Simulation summary

Task: estimate the r2SCAN result for the Ta-Ni-Al-In compound Ta2Ni2AlIn (space group P-4m2, no. 115) (remark: doubtful).
Answer: hole mass (harmonic mean over directions) 0.166 m_e

Task: estimate the HSE06@PBE result for tetragonal CsAuBr3 perovskite (space group I4/mmm) (-2.4% biaxial strain in the (001) plane, other dimensions held).
Answer: computed band gap 0.7 eV
Measurements on unstrained CsAuBr3 (I4/mmm) find a band gap of 1.6 eV.

Q: What does HSE06 give for a sheet of ZrSnSSe3 (+2% uniaxial strain in its plane, at right angles to a shortest lattice vector, other dimensions held) (remark: doubtful)?
A: The electron affinity is 5.7 eV.

Task: estimate the rev-vdW-DF2 result for CdPb4S3Se2 (space group I4/mmm).
Answer: computed band gap 0.7 eV

Q: What does PBEsol give for CGeSi4 (space group Imm2, no. 44) (under uniaxial strain of +1.6% in the [010] direction)?
A: The volume is 17 Å³/atom.

Task: estimate the r2SCAN result for B3AlP3As (space group Pmm2).
Answer: shear modulus (Hill average) 108.2 GPa, Young's modulus (Hill average) 256.4 GPa, Poisson's ratio (Hill average) 0.184, Vickers hardness (empirical estimate) 16.35 GPa and longitudinal speed of sound in a polycrystal 9.143 km/s

Q: What does PBEsol+DMFT give for MnBr2 (manganese(II) bromide) (space group C2/m, no. 12)?
A: The largest lasting moment of a d shell in the paramagnet is 4.877 μB and the largest instantaneous moment of a d shell is 4.889 μB.

Task: estimate the LDA result for the Mn-Fe-Al compound MnFe4Al3 (space group P4/mmm, no. 123) (under uniaxial strain of +1% in the [001] direction) (remark: doubtful).
Answer: density of states within about 0.2 eV of the Fermi level 0.932 states/eV per atom, spin polarisation near the Fermi level 56.33 %, largest spin moment on one atom 1.460 μB, magnetocrystalline anisotropy (positive for an easy axis) 0.029 meV/atom, magnetocrystalline anisotropy per volume (positive for an easy axis) 0.433 MJ/m³ and orbital moment of the most magnetic element 0.020 μB

Task: estimate the LDA result for AgInTe2 (space group Pna21).
Answer: volume 33 Å³/atom
Experimentally, AgInTe2 (I-42d) has a volume of 33.02 Å³/atom (diffraction).

Q: What does r2SCAN give for Ta4Ni (space group I4/m)?
A: The volume is 17 Å³/atom.

Q: What does HISS give for CdLa2MnO6 (space group R3) (R3 order with 71% unlike pairs) (remark: doubtful: it includes the strain energy of another functional's geometry)?
A: The energy relative to the R-3 order is 159.1 meV/atom.

Q: What does r2SCAN+D3(BJ) give for Cl2HY (space group P6_3/mmc, no. 194) (under uniaxial strain of +0.5% in the [1-100] direction)?
A: The hole mass (harmonic mean over directions) is 2.044 m_e, the energy relative to the unstrained cell is 0.165 meV/atom and the uniaxial stress, positive in tension is 0.538 GPa.